DFT results

Calculations on Sn6SiO8 [I-4m2] with mBJ yield a calculated width of the largest electronic gap close to E_F of 2.085 eV and a calculated ε(lowest unoccupied) − ε(highest occupied) of 2.085 eV.
Calculations on orthorhombic Mn2IrRh2PtAlGa [#24] with N12 yield a magnetic moment per atom of 1.11 Bohr magnetons per atom.
Calculations on a (110)-oriented surface of cubic Pd2AgSn [#225] (6.8 Å thick film) with DFT (r2SCAN) yield an E_surf of 1.05 J/m^2.
Experimentally, Rb2ZrCl4Br2 (alloy, Fm-3m) has an optical gap of 3.78 eV (optical band gap). Calculations on tetragonal Rb2ZrCl4Br2 [#87] with HSE12 yield a calculated E_g^dir of 4.988 eV.